DFT results

rhombohedral Bi3FeNi2S8 in No. 166 by PET-OMat-S (machine-learned potential) => stiffness matrix element C44 27.80 GPa, highest zone-center phonon frequency of the computed cell 317.6 1/cm, ΔE_mix vs. R-3m Bi3Fe3S8 and R-3m Bi3Ni3S8 -10.42 meV per atom
CaC2-II in No. 15 by r²SCAN => shortest interatomic distance 1.252 angstrom
trigonal Al3AsSb2 in No. 156 by PBEsol => stiffness matrix element C13 30.06 GPa, stiffness matrix element C33 121.3 GPa, stiffness matrix element C44 24.31 GPa
tetragonal MgHg2 in No. 139, (100) slab, film thickness 9.5 Å by PBEsol => work function 4.0 eV
trigonal Mo4S3Se5 in No. 156, P substitutional on Se (P(Se)) (site 5 of 5), 20% P doping by rev-vdW-DF2 (remark: doubtful) => net spin magnetic moment per cell 0.407 μ_B, highest spin moment of any atom 0.179 μ_B
Ga2Al2Sb3As in Fmm2 by PBEsol+D3(BJ) (remark: doubtful: the gap is so narrow that the bands may be inverted) => harmonic mean of the directional hole effective masses 0.078 m₀
triclinic SiO2 in No. 1, P substitutional on O (P(O)) (site 1 of 8), 1 of 16 replaced by PBE => substitution energy E_sub 5.5 eV
rhombohedral AlInO3 in No. 161 by PBEsol => average volume per atom 10 Å³/atom
Na6MnCl8 in Fm-3m by MACE-MPA-0 (machine-learned potential) => average volume per atom 24 Å³/atom [observed: volume = 23.59 Å³/atom (diffraction)]
tetragonal GeSc2Te4 in No. 119 by PBE => average volume per atom 29 Å³/atom
trigonal InGaNAs in No. 156, (11-20) slab, film thickness 3.7 Å by LDA (remark: doubtful: it includes the strain energy of another functional's geometry) => surface energy 0.2 J m-2
rhombohedral MoRe3S4Te4 in No. 160, Br substitutional on S (Br(S)) (next to 3 Re), 1 of 8 replaced by SCAN => density of states within about 0.4 eV of the Fermi energy 0.186 states/eV per atom